DFT results

We ran DFT (r2SCAN) on La6Cu6O17 (C2/m) and found that its ΔHf is -2.2 eV atom⁻¹.
We ran r2SCAN+U on CaFeO3 (P21/c) and found that its ΔHf is -2.2 eV atom⁻¹.
When Sr2GeTe2S2 (P2_1/m, monoclinic) is calculated with r2SCAN+rVV10, the ΔHf is -1.4 eV atom⁻¹.
When ZnBa2AsN (P2_1/m, monoclinic) is calculated with r2SCAN+rVV10, the ΔHf is -1.0 eV atom⁻¹.
We ran DFT (r2SCAN) on AgSnO(AsO4) (C2/c) and found that its ΔHf is -1.3 eV atom⁻¹.
We ran r2SCAN+U on ZnCrF6 (R-3) and found that its ΔHf is -2.6 eV atom⁻¹.
When SnAg2SrSe4 (I222, orthorhombic) is calculated with r2SCAN+rVV10, the ΔHf is -0.8 eV atom⁻¹.
In experiments on NaI·2H2O (P-1), the formation enthalpy is -883.2 kJ/mol for NaI(H2O)2 (298 K). We ran r2SCAN+rVV10 on NaI·2H2O (P-1) and found that its ΔHf is -1.2 eV atom⁻¹.
When PtBa2H6 (Cmce, orthorhombic) is calculated with DFT (r2SCAN), the ΔHf is -0.7 eV atom⁻¹.
When LiSr2CN2Br3 (Fd-3m, cubic) is calculated with DFT (r2SCAN), the ΔHf is -1.7 eV atom⁻¹.
In the lab, TeO2 (P43212) shows a formation enthalpy of -322.7 kJ/mol (298.15 K). When tellurium dioxide (C2, monoclinic) is calculated with DFT (r2SCAN), the ΔHf is -1.0 eV atom⁻¹.
We ran r2SCAN+U on TiNa2Cl4 (Pbam, orthorhombic) and found that its ΔHf is -2.0 eV atom⁻¹.
When SrAsF7 (P-1, triclinic) is calculated with DFT (r2SCAN), the ΔHf is -3.0 eV atom⁻¹.
We ran DFT (r2SCAN) on V2ScAgO7 (C2, monoclinic) and found that its ΔHf is -2.6 eV atom⁻¹.
When silicon triboride (Imma, orthorhombic) is calculated with DFT (r2SCAN), the ΔHf is 0.0 eV atom⁻¹.
When In3Te2Se (I4/mmm) is calculated with r2SCAN+rVV10, the ΔHf is -0.4 eV atom⁻¹.